Computed values

Q: What does DFT-PBE give for WTiO4 (space group Cmmm)?
A: The DOS within ~0.2 eV of EF is 0.640 states/eV per atom, the Hill-averaged shear modulus GH is 104.0 GPa and the isotropic Young's modulus in the Voigt–Reuss–Hill (VRH) scheme is 271.2 GPa.

Q: What does DFT-PBE give for NiAl5 (space group P4/mmm)?
A: The computed band gap Eg is 0.00 eV.

Task: estimate the DFT (LDA) result for RhIr5Al6 (space group P4/mmm).
Answer: atomic volume 13.1 Å³ per atom

Q: What does DFT-PBE give for monoclinic AgSbS2 (space group C2/c)?
A: The atomic volume is 24.7 Å³ per atom.
In experiments on it, the volume is 23.17 Å³/atom (diffraction).

Q: What does DFT-PBEsol give for Pb2SnTiO6 (space group P4/mmm) (at a pressure of 6 GPa)?
A: The atomic volume is 12.4 Å³ per atom.

Task: estimate the PET-OMat-S (machine-learned potential) result for BaYbPBr (space group R3m) (-3.6% uniaxial strain along [0001], other dimensions held) (remark: doubtful: it relaxed to a cell whose proportions differ from the given one's by over 8%).
Answer: elastic strain energy 4.940 meV atom⁻¹ and axial stress under uniaxial loading (tensile positive) -1.640 GPa

Q: What does DFT-PBE give for ScInAl2N4 (space group I-4)?
A: The C33 is 195.6 GPa, the C44 is 109.0 GPa, the Voigt-Reuss-Hill Poisson ratio ν_VRH is 0.304, the isotropic aggregate VP is 7.617 km s⁻¹, the speed of sound (shear waves, polycrystal) is 4.039 km s⁻¹ and the θD^el is 575.0 K.

Q: What does CHGNet 0.3.0 (machine-learned potential) give for Hf3Ge2 (space group P4/mbm) (under biaxial strain of -3% in the (110) plane, other dimensions fixed)?
A: The elastic strain energy is 30.92 meV atom⁻¹ and the mean biaxial stress (tension positive) is -9.789 GPa.

Task: estimate the GLLB-SC result for CaCdZnTe3 (space group P3m1).
Answer: orientationally averaged effective hole mass (harmonic average) 0.482 m_0

Q: What does PET-MAD-S 1.6 (machine-learned potential) give for Sc2InGa2N5 (space group Immm)?
A: The lowest ω_opt(Γ) (< 0 if imaginary) is -237.1 cm⁻¹.

Q: What does DFT (r2SCAN) give for CdZn3SSe3 (space group R3m)?
A: The formation enthalpy is -0.83 eV atom⁻¹.

Q: What does DFT-PBE give for MoSiAs (space group P4/nmm)?
A: The atomic volume is 15.6 Å³ per atom.